Calculated properties

When FeAlF5 (space group Immm) is calculated with RPBE, the net magnetization is 0.57 μ_B/atom. We ran PBE+D3(BJ) on the Ga2AlP3 (100) surface (space group I-4m2) (5.8 Å thin film) (remark: doubtful: it includes the strain energy of another functional's geometry) and found that its surface formation energy is 1.12 J/m². We ran PBE+D3(BJ) on B3 aluminum arsenide and found that its atomic volume is 22.8 Å^3/atom. Experiment gives it a volume of 22.67 Å³/atom (diffraction). We ran PBE on the tantalum pentoxide (010) surface (space group Cmmm) (6.6 Å thin film) and found that its mean nearest-neighbour distance is 1.939 Å, its height difference between the highest and lowest nuclei in the film is 4.551 Å and its shortest interatomic distance is 1.892 Å. We ran PBEsol on Ba4Zn2AsPBi2 (space group Cm) and found that its alloy formation enthalpy from the Ima2 parent compounds Ba2ZnAsBi and Ba2ZnPBi is -0.268 meV per atom. We ran rev-vdW-DF2 on Y3TlZnAsP3 (space group R3m) and found that its calculated band gap E_g is 0.92 eV. When the niobium phosphide (110) surface (space group I41md) (5.9 Å thin film) is calculated with PBE, the surface formation energy is 2.15 J/m². When rutile VO2 (space group P42/mnm) is calculated with PBEsol, the lattice constant a is 4.539 Å, the lattice constant c is 2.804 Å, the density ρ is 4.769 g/cc, the mean nearest-neighbour distance is 1.905 Å and the shortest interatomic distance is 1.905 Å. When VO2 (P42/mnm) is measured, a = 4.53, c = 2.869 Å (VO2 (R), rutile, polycrystal) and the density is 4.65 g/cm³ (C4 (rutile type)). We ran r2SCAN on Ga-site Cd (Cd(Ga)) (site 1 of 3) in Ga3Al2As5 (space group Cm) (site fraction 1/9) and found that its lattice constant a is 6.982 Å, its cell parameter along the b axis is 4.033 Å, its lattice constant c is 16.59 Å, its mean dopant–neighbour distance over the 4 closest atoms is 2.595 Å and its relative variation of the volume per atom is 1.299 %. When a sheet of HfSnS4 (space group C2/m) (1 layer) is calculated with rSCAN, the calculated band gap E_g is 0.64 eV. When the hafnium titanate (001) surface (space group P21) (10.1 Å thin film) is calculated with PBE, the IP is 4.44 eV. We ran PBEsol on a two-dimensional crystal of boron phosphide and found that its EA is 4.29 eV. We ran WC on Pt2GaSb (space group Pmn21) and found that its calculated band gap E_g is 0.00 eV. When the layered hexagonal aluminum nitride (11-20) surface (8.3 Å thin film) is calculated with r2SCAN+D3(BJ), the IP is 4.89 eV. As measured, AlN (P63mc) has an ionisation energy of 9.5 eV (air-exposed epitaxial film, unchanged after sputter and anneal, synchrotron ARUPS). When a two-dimensional crystal of HfZrVSe6 is calculated with MS2 (remark: doubtful: it includes the strain energy of another functional's geometry), the E_f is -1.14 eV per atom. When Ga2Al4SbPAs4 (space group C222) is calculated with PBE, the E_f is -0.39 eV per atom.